strontium tin oxide SrSnO3 in Imma, #74, chlorine-for-oxygen substitution (4-fold site), with 16.7% chlorine
functional: PBEsol
lattice constant a: 6.365 Å
lattice constant b: 8.143 Å
lattice constant c: 6.129 Å
mean distance from the doped site to its 2 nearest neighbours: 2.677 Å
change in volume per atom: 18.55 %

half-Heusler MgCuSn
functional: r²SCAN
lattice constant a: 6.177 Å
measured: a = 6.262 Å (MgAgAs type)

ordered Sc0.75In0.25N in R-3m, #166
functional: PBEsol
lattice constant a: 3.202 Å
lattice constant c: 31.04 Å

copper titanium sulfide CuTi2S4 in I4_1/amd, #141, gallium-for-copper substitution, sublattice concentration 1/4
functional: PBEsol
lattice constant a: 7.010 Å
lattice constant c: 9.908 Å
mean distance from the doped site to its 4 nearest neighbours: 2.266 Å
change in volume per atom: 1.147 %

Hf3S5Te, sheet
functional: PBE
lattice constant a: 3.702 Å
lattice constant b: 19.21 Å
height between the outermost atoms: 3.406 Å

ordered In0.4Ga0.6Sb in Cm, #8, magnesium-for-indium substitution (site 2 of 2), sublattice concentration 1/6
functional: r²SCAN
lattice constant a: 7.693 Å
lattice constant b: 4.449 Å
lattice constant c: 18.42 Å
mean distance from the doped site to its 4 nearest neighbours: 2.748 Å
change in volume per atom: -0.906 %

chromium chloride CrCl3, magnesium-for-chromium substitution in a sheet, sublattice concentration 1/8
functional: PBE
lattice constant a: 6.080 Å
height between the outermost atoms: 2.797 Å
mean distance from the doped site to its 6 nearest neighbours: 2.492 Å
change in area per atom: 1.206 %

hafnium nickel silicide HfNi2Si2 in I4/mmm, #139, niobium-for-hafnium substitution, sublattice concentration 1/5
functional: PBEsol
lattice constant a: 3.678 Å
lattice constant c: 9.686 Å
mean distance from the doped site to its 16 nearest neighbours: 2.937 Å
change in volume per atom: -0.879 %

L10 CoPt in P4/mmm, #123
functional: PBEsol
lattice constant a: 2.657 Å
lattice constant c: 3.678 Å
density: 16.25 g/cm³
mean distance to the nearest neighbour: 2.629 Å
shortest distance between two atoms: 2.629 Å
measured: a = 2.691, c = 3.684 Å (diffraction); CoPt (phase not stated): density = 15.7 g/cm³ (X-ray density)

SnSSe in P1, #1, gallium-for-tin substitution (next to 5 S and 1 Se), sublattice concentration 1/8
functional: PBE+D3(BJ)
lattice constant a: 3.750 Å
lattice constant b: 6.509 Å
lattice constant c: 11.84 Å
mean distance from the doped site to its 6 nearest neighbours: 2.543 Å
change in volume per atom: -4.196 %

SrHBr in P4/nmm
functional: r²SCAN
lattice constant a: 4.225 Å
lattice constant c: 7.327 Å
measured: a = 4.226 Å (powder, Guinier X-ray diffraction)

BeOs2Si, (110) film, about 8 Å thick (on the ordered crystal's own axes)
functional: PBEsol
lattice constant a: 4.050 Å
lattice constant b: 5.728 Å
mean distance to the nearest neighbour: 2.446 Å
height between the outermost atoms: 6.133 Å

ordered In0.5Al0.5P0.5As0.5 in R3m, #160, tin-for-indium substitution, sublattice concentration 1/7
functional: PBEsol
lattice constant a: 4.078 Å
lattice constant c: 20.14 Å
mean distance from the doped site to its 4 nearest neighbours: 2.585 Å
change in volume per atom: 0.462 %

ruthenium nickel silicide RuNiSi4 in R-3m, #166
functional: PBEsol
lattice constant a: 3.862 Å
lattice constant c: 19.38 Å
density: 5.416 g/cm³
mean distance to the nearest neighbour: 2.352 Å
shortest distance between two atoms: 2.325 Å

Rb4TiSe4 in P-43m
functional: PBEsol
lattice constant a: 6.823 Å

Co-Cu compound Co9Cu in Amm2, #38
functional: PBE
lattice constant a: 4.045 Å
lattice constant b: 12.51 Å
lattice constant c: 4.330 Å
density: 9.006 g/cm³
mean distance to the nearest neighbour: 2.479 Å
shortest distance between two atoms: 2.475 Å

6H-ZnS
functional: PBE
lattice constant a: 3.845 Å
lattice constant c: 18.86 Å
measured: a = 3.82, c = 18.71 Å (6H)

GeSi3 in P2/m, Al substituting for Si (next to 4 Si), 1 in 24
functional: PBEsol
lattice constant a: 6.429 Å
lattice constant b: 3.876 Å
lattice constant c: 6.707 Å
mean distance from the doped site to its 4 nearest neighbours: 2.435 Å
change in volume per atom: 0.764 %

In3Ga3Se4Te2 in Cm, #8
functional: PBE+D3(BJ)
lattice constant a: 16.71 Å
lattice constant b: 4.000 Å
lattice constant c: 12.60 Å
density: 5.433 g/cm³
mean distance to the nearest neighbour: 2.560 Å
β of the conventional cell: 125.3 °

A-type La2O3, phosphorus-for-oxygen substitution (4-fold site), with 11.1% phosphorus
functional: PBE
lattice constant a: 4.165 Å
lattice constant c: 6.255 Å
mean distance from the doped site to its 4 nearest neighbours: 2.870 Å
change in volume per atom: 12.92 %

ordered Cs0.5K0.5HF2 in I422, #97
functional: PBEsol
lattice constant a: 5.927 Å
lattice constant c: 7.332 Å

lithium antimonide Li3Sb in Pm-3m, #221
functional: r²SCAN
lattice constant a: 4.195 Å

Li-Au-Sn compound LiAuSn in P6_3/mmc, #194
functional: PBE
lattice constant a: 4.743 Å
lattice constant c: 6.144 Å
density: 8.950 g/cm³
mean distance to the nearest neighbour: 2.850 Å
shortest distance between two atoms: 2.738 Å
measured: a = 4.671, c = 6.037 Å (diffraction)

ordered In0.75Ga0.25Te0.25Se0.75 in P3m1, #156
functional: r2SCAN+D3(BJ)
lattice constant a: 4.031 Å
lattice constant c: 16.96 Å